Calculated properties

Compound	Space group	Case	Method	Result	observed
SrBiSb	P21/m	-	r2SCAN+rVV10	V/N 32.6 Å^3/atom	-
Mg2Na3Sn	I4_1/amd, no. 141	no spin	r2SCAN	V/N 25.4 Å^3/atom	-
Ga4Sb2SnTe	I-42m, no. 121	-	r2SCAN+rVV10	κph,a (300 K, r2SCAN BTE) 14.89 W m⁻¹ K⁻¹; component of the lattice thermal conductivity tensor along b at room temperature (DFT-r2SCAN, BTE) 14.89 W m⁻¹ K⁻¹; lattice thermal conductivity κL in the c direction at room temperature from the phonon BTE with the r2SCAN functional 13.39 W m⁻¹ K⁻¹; κ-weighted median phonon MFP (r2SCAN, BTE, 300 K) 192.9 nm; lattice contribution to the thermal conductivity at room temperature (directional average, single isotope per element, r2SCAN + BTE) 14.65 W m⁻¹ K⁻¹; four-phonon scattering rate of heat-carrying phonons normalized to their total rate at room temperature (Boltzmann equation, r2SCAN functional) 13.0 %	-
Ge2Te3	C2/m, no. 12	-	HSE06	computed energy gap 1.63 eV	-
In2PSb	I-42d, no. 122	-	r2SCAN	κph,a (300 K, r2SCAN BTE) 14.04 W m⁻¹ K⁻¹; component of the lattice thermal conductivity tensor along b at room temperature (DFT-r2SCAN, BTE) 14.04 W m⁻¹ K⁻¹; lattice thermal conductivity κL in the c direction at room temperature from the phonon BTE with the r2SCAN functional 13.51 W m⁻¹ K⁻¹; κ-weighted median phonon MFP (r2SCAN, BTE, 300 K) 401.0 nm; lattice contribution to the thermal conductivity at room temperature (directional average, single isotope per element, r2SCAN + BTE) 13.92 W m⁻¹ K⁻¹; four-phonon scattering rate of heat-carrying phonons normalized to their total rate at room temperature (Boltzmann equation, r2SCAN functional) 14.8 %	-
Al8O14Si	Pmc2_1, no. 26	-	r2SCAN+rVV10	magnetic moment 0.00 μ_B/atom	-
In4Mg7Pr3	C2/m, no. 12	-	r2SCAN+rVV10	formation energy from the elements -0.38 eV/atom	-
Li5S4Y	P2/m, no. 10	-	r2SCAN	shear elastic modulus 32 GPa; elastic modulus 79 GPa	-
CuNbO3	C2/m	gap: HSE06, wavelength: 589, thickness: 500	an independent-particle absorption spectrum (r2SCAN, shifted to HSE06's gap)	computed absorption onset relative to the band gap 0.06 eV; n(589 nm) 2.45; double refraction for 589 nm light 0.252	-
N5Ti4	C2/m, no. 12	-	r2SCAN	formation energy from the elements -1.74 eV/atom	-
CeSi	Pnma, no. 62	-	r2SCAN	V/N 24.4 Å^3/atom	volume = 24.42 Å³/atom (diffraction)
Cu2CdGeTe4	I-42m	temperature: 300, mass of: Cd, mass: 9.0	Boltzmann equation in r2SCAN+rVV10, with Cd's mass set to 9	directionally averaged κL at room temperature from the r2SCAN phonon BTE with one element's mass altered 6.55 W m⁻¹ K⁻¹; lattice thermal conductivity along the most conductive direction at room temperature (BTE, r2SCAN, atomic mass of one element changed) 7.14 W m⁻¹ K⁻¹; r2SCAN BTE phonon thermal conductivity κph in the direction of poorest heat conduction at room temperature, with one element assigned a different mass 5.36 W m⁻¹ K⁻¹; ratio of maximum to minimum directional lattice thermal conductivity at room temperature from the Boltzmann transport equation with r2SCAN and an altered atomic mass for one element 1.33; isotopically pure average lattice thermal conductivity at room temperature (r2SCAN, BTE, one element's mass changed) 6.68 W m⁻¹ K⁻¹; average frequency-normalised phonon broadening at room temperature from Boltzmann transport in r2SCAN with a modified mass for one element 1.36 %	-